formula & space group & functional & remark & mean atomic volume [Å3/atom] & measured \\
\hline
Mn2AlGaGe2 & Imma & SOGGA & - & 14.3 & - \\
NaLiAg$_4$Cl$_6$ & Cmmm & PET-OMat-S+D3(BJ) (machine-learned potential) & - & 20.4 & - \\
Au$_3$Cu$_5$ & Cmmm & PBEsol & - & 13.8 & - \\
CaNiO$_3$ & I4/mcm & r2SCAN & - & 10.1 & - \\
Co$_6$Mg$_3$Al$_2$Si & Immm & r2SCAN & - & 11.8 & - \\
ScInSe$_2$ & R$\bar{3}$m & r2SCAN & - & 25.6 & - \\
Ba$_2$ZnO$_3$ & C2/c & PBEsol & - & 17.0 & volume = 17.36 Å³/atom (diffraction) \\
Au2Sb & P63/mmc & TM & - & 21.2 & - \\
Cs$_2$Bi$_2$O$_5$ & P1 & PBEsol & doubtful: a reported test of magnetic order or of stability may not show what is said of it & 23.3 & - \\
SrLa2 & P-3m1 & vdW-DF-C09 & - & 38.6 & - \\
CoNi4Cu2 & C2/m & PET-OMat-S (machine-learned potential) & - & 11.0 & - \\
TiCo & Cmcm & MEAM (force field) & doubtful: it relaxed to a cell whose proportions differ from the given one's by over 8% & 12.8 & - \\
Ag$_{16}$SiGe & C2/m & r2SCAN & - & 17.1 & - \\
Cu$_2$HgSiS$_2$TeSe & P1 & PBEsol & - & 21.5 & - \\
zinc tetracyanidoborate & P-3m1, #164 & PET-OMAD-S+D3(BJ) (machine-learned potential) & - & 14.7 & - \\
Zr$_3$S$_2$Se$_3$Te & Cm & HSE06+D3 & - & 26.3 & - \\